ZrTaCr2C4 (space group R-3m)
functional: PBEsol
lattice constant a: 3.100 Å
c lattice constant: 29.09 Å
crystal density: 8.729 g/cm3
average nearest-neighbor distance: 2.127 Å

CaZrSiGeO7 (space group P1)
functional: HSE06
lattice constant a: 4.787 Å
b lattice parameter: 5.594 Å
c lattice constant: 5.590 Å
crystal density: 4.000 g/cm3
average nearest-neighbor distance: 1.764 Å
minimum first-shell coordination distance d_min of Ca: 2.277 Å

GaB4P5 (space group R3m)
functional: r2SCAN
lattice constant a: 3.319 Å
c lattice constant: 41.40 Å
crystal density: 3.379 g/cm3
average nearest-neighbor distance: 1.993 Å

Ti2Nb3Ru5 (space group P4/mmm), at 10 GPa
functional: r2SCAN
lattice constant a: 3.042 Å
c lattice constant: 15.81 Å
crystal density: 9.988 g/cm3
average nearest-neighbor distance: 2.650 Å
minimum first-shell coordination distance d_min of Ti: 2.610 Å
longest Ti–neighbour distance in the first coordination sphere: 2.615 Å

C4H8N3O4P (space group P1)
functional: HSE06+D3
lattice constant a: 4.535 Å
b lattice parameter: 6.426 Å
c lattice constant: 6.576 Å
crystal density: 1.696 g/cm3
average nearest-neighbor distance: 1.156 Å
minimum first-shell coordination distance d_min of P: 1.394 Å
expt.: a = 4.562, b = 6.474, c = 6.593 Å (single crystal, 293 K, single-crystal X-ray diffraction, on the paper's own axes)

Cu2ZnSiS2Se2 (space group Fmm2), at 8 GPa
functional: r2SCAN
lattice constant a: 7.316 Å
b lattice parameter: 7.466 Å
c lattice constant: 10.49 Å
crystal density: 5.132 g/cm3
average nearest-neighbor distance: 2.197 Å

CBr2Se4 (space group Pna2_1)
functional: r²SCAN+D3(BJ)
lattice constant a: 20.88 Å
b lattice parameter: 4.161 Å
c lattice constant: 8.684 Å
crystal density: 4.293 g/cm3
average nearest-neighbor distance: 2.126 Å
minimum first-shell coordination distance d_min of C: 1.836 Å
expt.: a = 21.169, b = 4.176, c = 8.496 Å (diffraction, on the paper's own axes)

ZnGeH6 (space group R-3)
functional: PBEsol
lattice constant a: 4.875 Å
c lattice constant: 11.94 Å
crystal density: 2.919 g/cm3
average nearest-neighbor distance: 1.710 Å

C22H12N2O2S (space group P-1), at 2 GPa
functional: rVV10
lattice constant a: 6.761 Å
b lattice parameter: 10.24 Å
c lattice constant: 10.40 Å
crystal density: 1.746 g/cm3
average nearest-neighbor distance: 1.205 Å
minimum first-shell coordination distance d_min of O: 1.455 Å
expt.: C22H12N2O2S (P-1): a = 7.175, b = 10.612, c = 10.682 Å (173.1 K, X-ray diffraction, on the paper's own axes)

CoPtCu5 (space group Cm), -1% biaxial strain in the (001) plane
functional: PBEsol
lattice constant a: 10.84 Å
b lattice parameter: 2.585 Å
c lattice constant: 6.263 Å
crystal density: 11.56 g/cm3
average nearest-neighbor distance: 2.494 Å
minimum first-shell coordination distance d_min of Pt: 2.569 Å

Pt4In3Ga (space group I4/mmm)
functional: PBEsol
lattice constant a: 4.489 Å
c lattice constant: 13.35 Å
crystal density: 14.75 g/cm3
average nearest-neighbor distance: 2.763 Å

C16H20S2 (space group P-1), at 4 GPa
functional: r²SCAN+D3(BJ)
lattice constant a: 6.334 Å
b lattice parameter: 6.853 Å
c lattice constant: 7.305 Å
crystal density: 1.590 g/cm3
average nearest-neighbor distance: 1.151 Å
minimum first-shell coordination distance d_min of H: 1.079 Å